Compound  Space group  System  Method  Remark  Result  measured
ZrTiO4  Cmmm  +0.8% biaxial strain in the (100) plane  PBEsol  -  lowest optical phonon frequency at Γ (imaginary shown as negative) -216.6 1/cm  -
monoclinic Mo₄Se₃S₅  Cm, monoclinic  -  LDA  -  hole eff. mass (directional harmonic avg.) 0.824 m₀  -
tetragonal HfCoGa₅  P4/mmm, tetragonal  +0.5% biaxial strain in the (001) plane  optB88-vdW  -  cell volume per atom 17 Å³ per atom  -
trigonal PdCo  P-3m1, trigonal  -  PBE  not the ground state; doubtful: the average over energy may be far from the value at the Fermi level itself, and can even change the other way  electronic DOS in a window of about ±0.4 eV centered on the Fermi energy 1.061 states/eV per atom  -
monoclinic Al₅PAs₂Sb₂  Cm, monoclinic  on the lattice of Ga5PAs2Sb2  PBE  -  average nearest-neighbour interatomic distance 2.495 Å; mean Al-site bond distance (CN = 4) 2.552 Å  -
CsLaCl4  R-3m  at 6 GPa  SevenNet-0 (machine-learned potential)  -  lowest optical phonon frequency at Γ (imaginary shown as negative) 50.16 1/cm  -
NbSSe  -  2D sheet, +1.5% uniaxial strain in its plane, at right angles to a shortest lattice vector  r²SCAN  doubtful  electron work function 5.8 eV  -
orthorhombic Hf₂CSi  Pmmn, orthorhombic  -  PET-OMat-S (machine-learned potential)  -  lowest optical phonon frequency at Γ (imaginary shown as negative) -31.22 1/cm  -
orthorhombic BaVOF₄  Fdd2, orthorhombic  -  r²SCAN  -  maximum atom-resolved spin moment 1.060 Bohr magnetons  -
tetragonal Cu₂CoSiTe₄  I-42m, tetragonal  -  PBE  not the ground state  cell volume per atom 26 Å³ per atom  -
Cs2SnGeI6  P4/m  -3% uniaxial strain along [001]  PBE  doubtful  E_strained − E_unstrained 4.332 meV atom⁻¹  -
tetragonal PbSi₄Ge₅  I-4m2, tetragonal  -  PBEsol  doubtful  electronic DOS in a window of about ±0.2 eV centered on the Fermi energy 0.066 states/eV per atom  -
AgCuSn2  P3m1  -  PBE  -  electronic DOS in a window of about ±0.2 eV centered on the Fermi energy 0.439 states/eV per atom  -
trigonal TiSnS₃Se  P3m1, trigonal  -  PBE+D3(BJ)  -  cell volume per atom 21 Å³ per atom  -
monoclinic ScSbSeTe₂  Cm, monoclinic  -  rev-vdW-DF2  -  E_form -0.7 eV per atom  -
B2 CoGa  -  -  r²SCAN  without LO-TO splitting  highest Γ-point phonon frequency 244 1/cm  -
monoclinic CuAlBr₄  C2/m, monoclinic  -  LDA  doubtful  hole eff. mass (directional harmonic avg.) 1.594 m₀  -
KLiS2  P3m1  -  PBEsol  -  hole eff. mass (directional harmonic avg.) 1.123 m₀  -
chalcopyrite ZnSiSb₂  -  -  PBE  -  cell volume per atom 28 Å³ per atom  -
cubic BaTiO3  Pm-3m  -  PBEsol  -  cell volume per atom 13 Å³ per atom  volume 12.87 Å³/atom (diffraction)
orthorhombic KAlZr₂O₆  Amm2, orthorhombic  started as Cm  r²SCAN  -  E_form -3.1 eV per atom  -
trigonal Sc₂GaN₃  P-3m1, trigonal  at 3 GPa  PBE  -  a 3.146 Å; lattice parameter c 7.550 Å; calculated density 5.175 g/cm³; average nearest-neighbour interatomic distance 2.199 Å; mean Ga-site bond distance (CN = 6) 2.172 Å  -
orthorhombic CoVO₄  Cmmm, orthorhombic  -0.5% biaxial strain in the (010) plane  CHGNet 0.3.0 (machine-learned potential)  -  E_strained − E_unstrained 1.055 meV atom⁻¹; average in-plane stress (tensile positive) -0.362 GPa  -
hexagonal AlB₃Sb₄  P-6m2, hexagonal  -  r²SCAN  doubtful  electronic DOS in a window of about ±0.2 eV centered on the Fermi energy 0.245 states/eV per atom  -
rhombohedral ScInGa₂O₆  R3, rhombohedral  +1.5% biaxial strain in the (0001) plane  MACE-MPA-0 (machine-learned potential)  -  E_strained − E_unstrained 5.439 meV atom⁻¹; average in-plane stress (tensile positive) 5.083 GPa  -
orthorhombic BaMgTe₂O₇  Ama2, orthorhombic  -1.5% uniaxial strain along [100]  r²SCAN  -  longest O bond length in the first coordination shell 2.036 Å; mean lateral strain ε_lat 0.507 %  -
tetragonal Pb₂SbTaO₆  P4/mmm, tetragonal  at 8 GPa  PBE  -  electronic DOS in a window of about ±0.2 eV centered on the Fermi energy 0.202 states/eV per atom  -
MgCd3O4  Pm-3m  -  PBE  -  cell volume per atom 13 Å³ per atom  -
orthorhombic BaSrSnTiO₆  Pmmm, orthorhombic  +1.5% uniaxial strain along [001], other dimensions held  rigid-ion Morse (force field)  -  E_strained − E_unstrained 2.643 meV atom⁻¹; uniaxial stress (tension positive) 4.252 GPa  -
monoclinic Fe₇Co  P2/m, monoclinic  +0.8% biaxial strain in the (100) plane  MACE-MPA-0 (machine-learned potential)  -  E_strained − E_unstrained 1.972 meV atom⁻¹; average in-plane stress (tensile positive) 3.314 GPa  -
CrBr₃  -  2D sheet, +1.5% biaxial strain in its plane  WC  -  ionisation energy 6.4 eV  -
monoclinic Zr₂SiN₄  Cc, monoclinic  -  PBE  -  hole eff. mass (directional harmonic avg.) 2.829 m₀  -